Computed values

| crystal | symmetry | functional | remark | formation enthalpy [eV per atom] | measured |
|---|---|---|---|---|---|
| orthorhombic Al₅As₄Sb | Imm2 | vdW-DF3-opt2 | - | -0.4 | - |
| hexagonal Ba₂CaCl₆ | P6̄2m | DFT (r2SCAN) | - | -2.9 | - |
| tetragonal Ba₂GeTe₂F₂ | P4̄m2 | SCAN+rVV10 | - | -2.4 | - |
| MoSi5Ge6 | P3m1 | MACE-MPA-0 (machine-learned potential) | - | 0.2 | - |
| tetragonal Cu₂IrZn | P4/mmm | BEEF-vdW | - | -0.1 | - |
| trigonal ScCu₃In₂O₆ | P3̄m1 | SCAN | doubtful: it includes the strain energy of another functional's geometry | -1.8 | - |
| PbCdSn2Te4 | C2/m | WC | doubtful: it includes the strain energy of another functional's geometry | -0.3 | - |
| monoclinic LuScAl₄S₈ | C2/m | DFT-LDA | doubtful: it includes the strain energy of another functional's geometry | -1.4 | - |
| orthorhombic In₂Ga₂AsBi₃ | Pmm2 | DFT (r2SCAN) | - | -0.1 | - |
| trigonal NaMgAgF₆ | P312 | SevenNet-l3i5 (machine-learned potential) | - | -2.3 | - |
| cubic antiperovskite Sr₃GeO | Pm3̄m | r2SCAN+D3(BJ) | - | -1.6 | - |
| orthorhombic FeRhCo₄ | Amm2 | MACE-MPA-0 (machine-learned potential) | - | 0.0 | - |
| β-SrSi2 | I41/amd | PET-OMat-S (machine-learned potential) | - | -0.4 | formation enthalpy = -120.9 kJ/mol (298 K, Knudsen effusion mass spectrometry and weight loss) |
| Cs2YAgBr6 | Fm-3m | DFT (PBEsol) | - | -1.7 | - |
| monoclinic BaPd₂Sn₂ | C2/m | DFT (r2SCAN) | - | -0.8 | - |
| tetragonal BaCa₃Se₄ | P4/mmm | SG4 | - | -1.9 | - |
| rhombohedral InGa₄As₅ | R3m | hybrid DFT (HSE06) | - | -0.4 | - |
| cubic CsRbV₂As₄ | F4̄3m | DFT-LDA | doubtful: it includes the strain energy of another functional's geometry | -0.2 | - |
| cubic RhCu | Pm3̄m | MS-PBEl | - | 0.2 | - |
| hexagonal CaAgSb | P6₃mc | DFT (r2SCAN) | - | -0.8 | - |
| monoclinic MgSn₅Te₆ | C2/m | DFT (r2SCAN) | - | -0.4 | - |
| tetragonal Na₂TiWN₄ | I4̄ | MACE-MPA-0 (machine-learned potential) | - | -0.8 | - |
| cubic pyrochlore calcium pyrotantalate | - | r2SCAN+D3(BJ)-ATM | - | -3.3 | - |
| monoclinic AgMgAlTe₃ | Cm | DFT (PBEsol) | - | -0.5 | - |
| tetragonal WAg₂Cu | P4/mmm | DFT (PBEsol) | - | 0.4 | - |
| RbNaZnO2 | C2/m | DFT (r2SCAN) | - | -1.4 | - |
| orthorhombic SrPdPt₂O₆ | Cmmm | SevenNet-0 (machine-learned potential) | - | -1.0 | - |
| rhombohedral Ba₂NiHg | R3m | DFT-LDA | - | -0.2 | - |
| monoclinic BiGaS₃ | P2₁/m | PET-OMAD-S (machine-learned potential) | - | -0.5 | - |
| K2TlGaSe6 | Cm | hybrid DFT (HSE06) | - | -0.5 | - |
| monoclinic Ge₂PtSe₃S₃ | Cm | rVV10 | - | -0.3 | - |
| CuSi2P3 | Imm2 | AM05 | - | -0.2 | - |